{"formula": "ZnZrF6", "sg": "Fm-3m", "xc": "r2SCAN meta-GGA", "formation enthalpy [eV/atom]": -3.48}
{"formula": "cubic SrSiF6", "sg": "Fm-3m, no. 225", "xc": "r2SCAN meta-GGA", "formation enthalpy [eV/atom]": -3.77}
{"formula": "cubic SrLa2O4 (strontium lanthanum oxide)", "sg": "Fd-3m, no. 227", "xc": "HSE06 hybrid DFT", "formation enthalpy [eV/atom]": -3.25}
{"formula": "monoclinic Ba2V3O9 (barium vanadium oxide)", "sg": "P2_1, no. 4", "xc": "r²SCAN+U", "formation enthalpy [eV/atom]": -2.85}
{"formula": "cubic intermetallic MgPt", "sg": "P2_13, no. 198", "measured": "formation enthalpy -157 kJ/mol (give or take 0.022, at 298 K, by solution calorimetry)", "xc": "r2SCAN meta-GGA", "formation enthalpy [eV/atom]": -0.75}
{"formula": "orthorhombic Rb2LiVS4 (rubidium lithium vanadium sulfide)", "sg": "Fddd, no. 70", "xc": "r²SCANh", "formation enthalpy [eV/atom]": -1.41}
{"formula": "monoclinic Tb2W2C3 (terbium tungsten carbide)", "sg": "C2/m, no. 12", "xc": "r2SCAN meta-GGA", "formation enthalpy [eV/atom]": -0.43}
{"formula": "trigonal Mn2GeI6", "sg": "P-31m, no. 162", "xc": "r²SCAN+U+rVV10", "formation enthalpy [eV/atom]": -0.67}